Simulation summary

## 27R-SiC (space group No. 160), -1.5% uniaxial strain along [1-100]
GGA-PBEsol results
volume: 10.2 Å³ per atom
experimental value: unstrained SiC (27-layer polytype, R3m): volume = 10.34 Å³/atom (diffraction)

## cubic TiMnRhGe (space group No. 216), -1.6% biaxial strain in the (001) plane
MACE-MPA-0 (machine-learned potential) results
volume: 13.5 Å³ per atom

## trigonal Hg3Zn5S5Se3 (space group No. 156)
HSE06 hybrid DFT results
volume: 23.3 Å³ per atom

## Ge5Si2C (space group Cmm2), at 16 GPa
r2SCAN meta-GGA results
volume: 16.6 Å³ per atom

## triclinic BiSbNb2O8 (space group No. 2)
DFT-LDA results
remark: doubtful: it includes the strain energy of another functional's geometry
formation energy: -2.39 eV per atom

## hexagonal Nb4InC2S (space group No. 187)
r2SCAN meta-GGA results
phonon-limited resistivity at 300 K: 27.5 μΩ cm

## monoclinic Sb4Te4SeS (space group No. 10)
rVV10 results
formation energy: -0.20 eV per atom

## BaTaNO2 (space group P4mm)
DD-r2SCANH results
computed band gap: 2.97 eV
experimental value: BaTaNO2 (alloy, Pm-3m): band gap = 1.87 eV (diffuse reflectance)